{"compound": "tetragonal Be2PdNi2", "space_group": "P4/mmm", "method": "DFT-r2SCAN", "volume [Å³/atom]": 10}
{"compound": "cubic Mn3LaN", "space_group": "Pm-3m", "method": "DFT-r2SCAN", "volume [Å³/atom]": 15}
{"compound": "LuVNi2Sb2", "space_group": "I-42d", "method": "DFT-r2SCAN", "volume [Å³/atom]": 19}
{"compound": "BiOBr", "space_group": "Pnma", "method": "HSEsol", "volume [Å³/atom]": 21, "lab value": "BiOBr (P4/nmm): volume 20.64 Å³/atom (diffraction)"}
{"compound": "tetragonal InCu3Tl2Te4", "space_group": "P42/mcm", "method": "DFT-PBEsol", "volume [Å³/atom]": 25}
{"compound": "GdCr3(BO3)4", "space_group": "R32", "method": "r2SCAN+U", "volume [Å³/atom]": 10}
{"compound": "Tl2Pb2S3", "space_group": "C2/c", "method": "r2SCAN+rVV10", "volume [Å³/atom]": 28}
{"compound": "AgVF7", "space_group": "C2/m", "method": "r2SCAN+U", "volume [Å³/atom]": 15}
{"compound": "hexagonal Be3FeHf2", "space_group": "P63/mmc", "method": "DFT-r2SCAN", "volume [Å³/atom]": 13}
{"compound": "cubic MnRbCsF6", "space_group": "F-43m", "method": "r2SCAN+U", "volume [Å³/atom]": 19}
{"compound": "orthorhombic IrOsRe", "space_group": "Pnma", "method": "DFT-r2SCAN", "volume [Å³/atom]": 14}
{"compound": "rhombohedral FeSrO3", "space_group": "R-3m", "method": "r2SCAN+U", "volume [Å³/atom]": 12}
{"compound": "orthorhombic Pb2In2LuLi3", "space_group": "Pmmm", "method": "DFT-r2SCAN", "volume [Å³/atom]": 24}
{"compound": "orthorhombic AlCrTi", "space_group": "Imma", "method": "DFT-r2SCAN", "volume [Å³/atom]": 16}
{"compound": "monoclinic Fe2O3·2H2O", "space_group": "C2", "method": "DFT-PBE", "volume [Å³/atom]": 11}
{"compound": "orthorhombic SnPtCe", "space_group": "Pnma", "method": "DFT-r2SCAN", "volume [Å³/atom]": 23, "lab value": "SnPtCe (Pna21): volume 23.07 Å³/atom (diffraction)"}
{"compound": "Cu2MgS2", "space_group": "P-3m1", "method": "DFT-PBE", "volume [Å³/atom]": 16}
{"compound": "rhombohedral SnPt2Mg5", "space_group": "R-3m", "method": "DFT-r2SCAN", "volume [Å³/atom]": 18}
{"compound": "Na2AgHgCl6", "space_group": "P21/c", "method": "r2SCAN+rVV10", "volume [Å³/atom]": 24}
{"compound": "tetragonal MnI2Cl4", "space_group": "I-4", "method": "r2SCAN+U", "volume [Å³/atom]": 57}
{"compound": "Rb2NaCrF5", "space_group": "P4/mmm", "method": "DFT-r2SCAN", "volume [Å³/atom]": 17}
{"compound": "monoclinic C2N2SBr2", "space_group": "P21/m", "method": "r2SCAN+D4", "volume [Å³/atom]": 22}
{"compound": "orthorhombic CrRbON", "space_group": "I212121", "method": "DFT-r2SCAN", "volume [Å³/atom]": 17}
{"compound": "hexagonal GdCsO2", "space_group": "P63/mmc", "method": "DFT-PBE", "volume [Å³/atom]": 19}
{"compound": "hexagonal RuCrP", "space_group": "P-62m", "method": "DFT-PBE", "volume [Å³/atom]": 13}
{"compound": "tetragonal Ir4KB4", "space_group": "P42/n", "method": "DFT-PBE", "volume [Å³/atom]": 13}
{"compound": "RbFe2As2", "space_group": "I4/mmm", "method": "r2SCAN+rVV10", "volume [Å³/atom]": 22}
{"compound": "orthorhombic FeRbO2", "space_group": "P212121", "method": "DFT-r2SCAN", "volume [Å³/atom]": 17, "lab value": "FeRbO2 (Pbca): volume 16.86 Å³/atom (298 K, diffraction)"}
{"compound": "cubic Au5Y", "space_group": "F-43m", "method": "DFT-r2SCAN", "volume [Å³/atom]": 19}
{"compound": "monoclinic AlAgCl5", "space_group": "C2/m", "method": "r2SCAN+rVV10", "volume [Å³/atom]": 27}
{"compound": "MnO2", "space_group": "R-3m", "method": "DFT-PBE", "volume [Å³/atom]": 13, "lab value": "MnO2 (P42/mnm): volume 9.25 Å³/atom (diffraction)"}
{"compound": "tetragonal Nb5BaO8", "space_group": "P4/m", "method": "DFT-r2SCAN", "volume [Å³/atom]": 13}